| formula | space group | case | method | remark | result | expt. |
|---|---|---|---|---|---|---|
| Mg2SnSiN4 | I-4, No. 82 | - | r²SCAN | - | elastic constant C13 134.3 GPa; elastic constant C33 200.1 GPa; elastic constant C44 133.4 GPa; Poisson's ratio (Hill average) 0.274; longitudinal speed of sound in a polycrystal 7.937 km/s; transverse speed of sound in a polycrystal 4.427 km/s | - |
| β-Si3N4 | P63/m | -0.5% biaxial strain in the (0001) plane | GGA-PBEsol | - | volume 10 Å³ per atom | unstrained Si3N4 (P63/m): volume 10.40 Å³/atom (295 K, diffraction) |
| Ga3AlO6 | Cm, No. 8 | +2% [010] uniaxial strain, lateral dimensions fixed | PET-MAD-S 1.6+D3(BJ) (machine-learned potential) | - | energy relative to the unstrained cell 4.337 meV/atom; uniaxial stress, positive in tension 6.789 GPa | - |
| Rb3FeSn2O7 | C2/c, No. 15 | - | PBE+U | - | largest spin moment on one atom 4.220 μB | - |
| MgZn2O3 | P-3m1, No. 164 | under 6 GPa | PBE+D4 | - | computed smallest direct gap 2.056 eV | MgZn2O3 (alloy, P63mc): band gap 3.99 eV (film, optical transmission) |
| Mg6AgSb | Amm2, No. 38 | - | r²SCAN | - | volume 22 Å³ per atom | - |
| MoFePt2 | Pmmm, No. 47 | - | rSCAN | - | density of states within about 0.4 eV of the Fermi level 0.707 states/eV per atom; largest spin moment on one atom 3.084 μB | - |
| defect chalcopyrite CdGa2S4 | I-4, No. 82 | - | SCAN | - | volume 23 Å³ per atom | volume 22.37 Å³/atom (diffraction) |
| CuAl5 | Pmmn, No. 59 | under 4.5 GPa | r²SCAN | - | volume 14 Å³ per atom | - |
| RhTe | P6_3mc, No. 186 | - | r²SCAN | - | volume 24 Å³ per atom | RhTe (P63/mmc): volume 19.51 Å³/atom (diffraction) |
| CoRuAl | F-43m, No. 216 | - | SevenNet-l3i5 (machine-learned potential) | - | energy of formation 0.0 eV per atom | - |
| Fe2STe | - | 2D form, uniaxial strain of +2.4% in the sheet plane, transverse to the shortest primitive vector | GGA-PBEsol | doubtful | transverse strain in the plane -0.326 % | - |
| Si4Ge3Sn | Pm, No. 6 | biaxially strained by +1.5% in the (100) plane | PET-MAD-S 1.6 (machine-learned potential) | - | energy relative to the unstrained cell 5.507 meV/atom; mean in-plane stress, positive in tension 2.477 GPa | - |
| tetragonal BaTiO3 | P4mm, No. 99 | under uniaxial strain of +1.6% in the [001] direction | SevenNet-l3i5 (machine-learned potential) | - | energy relative to the unstrained cell 0.603 meV/atom; uniaxial stress, positive in tension 0.865 GPa | - |
| NbWS4 | P-6m2, No. 187 | +1% biaxial strain parallel to (0001), zero out-of-plane strain | GFN1-xTB (tight binding) | without LO-TO splitting | top optical phonon 428 cm⁻¹ | - |
| BiCoO2S | Pmm2, No. 25 | under 4.5 GPa | rev-vdW-DF2 | - | net moment 0.0 μB per atom | - |